Simulation summary

When Sn$_8$GaTlZn$_6$Ba$_4$ (I-42m) is calculated with r2SCAN+SOC, the calculated band gap is 0.00 eV.

We ran DFT (PBEsol) on Mo$_{11}$W (Immm) and found that its volume is 15.4 Å³ per atom.

We ran M05-2X on GaBP2 (P-4m2) (on the lattice of GaBAs2) and found that its calculated band gap is 3.82 eV.

When magnesium metatitanate (Cmcm) (on the lattice of MgSiO3) is calculated with SevenNet-0 (machine-learned potential), the shear modulus (Hill average) is 84.69 GPa, the Young's modulus (Hill average) is 231.2 GPa, the Poisson's ratio (Hill average) is 0.365, the longitudinal speed of sound in a polycrystal is 9.136 km/s, the transverse speed of sound in a polycrystal is 4.216 km/s and the elastic Debye temperature is 696.3 K. Experiment gives unstrained MgTiO3 (R-3) a Debye temperature of 687 K (from elastic constants, from the density and sound velocities measured by Liebermann). Experiment gives unstrained MgTiO3 (ilmenite structure, R-3) a longitudinal speed of sound of 8.38 km/s (polycrystal) and a transverse speed of sound of 4.49 km/s (polycrystal).

When GaAl$_3$Y$_2$N$_6$ (P4mm) (at 5 GPa) is calculated with SCAN, the density of states within about 0.4 eV of the Fermi level is 0.050 states/eV per atom.

When CoIr (Pm-3m) (on the lattice of IrAl) is calculated with r2SCAN+SOC, the calculated band gap is 0.00 eV.

We ran PET-MAD-S 1.6 (machine-learned potential) on Al$_{10}$Cu$_2$Au$_3$Pt (Amm2) (remark: without LO-TO splitting) and found that its top optical phonon is 398 cm⁻¹.

When Li$_2$BaSiS$_3$Se (P1) is calculated with DFT (PBEsol) (remark: doubtful: it relaxed to a cell whose proportions differ from the given one's by over 8%), the onset of strong absorption (10 per μm) is 3.757 eV, the reflectance at 589 nm is 18.55 %, the refractive index at 589 nm is 2.513, the extinction coefficient at 589 nm is 0.000, the refractive index at 193 nm is 2.368 and the extinction coefficient at 193 nm is 1.889.

When Au4Ag4Cd (I4/mmm) is calculated with MACE-MPA-0 (machine-learned potential), the energy of formation is -0.09 eV per atom.

We ran MS2 on Pd$_5$Ti$_3$ (P4/mmm) and found that its density of states within about 0.2 eV of the Fermi level is 0.625 states/eV per atom.

When Pb$_2$MgSSe$_2$ (Cmc2$_1$) is calculated with DFT (r2SCAN), the mean electron mass is 0.20 electron masses.

When manganese chloride (P4/nbm) is calculated with DFT (r2SCAN) (remark: doubtful), the hole mass (harmonic mean over directions) is 3.061 m_e.

When AmNTe (P4/nmm) is calculated with r2SCAN+D3(BJ) (remark: doubtful), the elastic constant C11 is 159.4 GPa, the elastic constant C12 is 48.33 GPa, the elastic constant C13 is 48.36 GPa, the elastic constant C33 is 74.92 GPa and the elastic constant C44 is -55.15 GPa.

We ran TASK on ReRb$_3$O$_4$ (Imm2) (+2.4% uniaxial strain along [001]) and found that its median energy of the optical transitions is 9.113 eV.

When MgHg$_3$CdTe$_5$ (R3m) is calculated with DFT (r2SCAN), the energy of formation is -0.44 eV per atom.

We ran rev-vdW-DF2 on BAl$_3$P$_2$As$_2$ (Cmm2) (remark: doubtful: it includes the strain energy of another functional's geometry) and found that its energy of formation is -0.34 eV per atom.

We ran vdW-DF-cx on IrBa$_2$O$_4$ (P2/m) and found that its net moment is 0.10 μB per atom.

When CoRh$_7$ (Fm-3m) is calculated with HISS (remark: not the ground state), the density of states within about 0.2 eV of the Fermi level is 0.568 states/eV per atom, the spin polarisation near the Fermi level is 12.12 %, the shear modulus (Hill average) is 150.4 GPa, the Young's modulus (Hill average) is 379.6 GPa, the elastic constant C11 is 409.7 GPa and the elastic constant C12 is 192.9 GPa.

When WMgCd$_2$O$_6$ (P2$_1$/c) is calculated with WC, the hole mass (harmonic mean over directions) is 3.597 m_e.

We ran HSE12s on Ni$_2$Co$_3$Mo$_5$ (Cm) (at 10 GPa) and found that its volume is 12.3 Å³ per atom.

When Al$_3$MgSr$_2$ (Cm) is calculated with DFT (PBEsol), the density of states within about 0.2 eV of the Fermi level is 0.489 states/eV per atom.

We ran DFT-LDA on SrPd4O8 (R-3m) (+3% biaxial strain in the (0001) plane) (remark: doubtful: the average over energy may be far from the value at the Fermi level itself, and can even change the other way) and found that its density of states within about 0.4 eV of the Fermi level is 0.746 states/eV per atom.

We ran PBE0+SOC on CaAuF5 (P-1) and found that its elastic Debye temperature is 192.8 K.

We ran DFT (r2SCAN) on V$_2$Li$_2$Se$_3$S (P3m1) and found that its shear modulus (Hill average) is 51.93 GPa, its Young's modulus (Hill average) is 125.7 GPa, its elastic constant C11 is 163.2 GPa, its elastic constant C12 is 43.35 GPa and its elastic constant C13 is 30.98 GPa.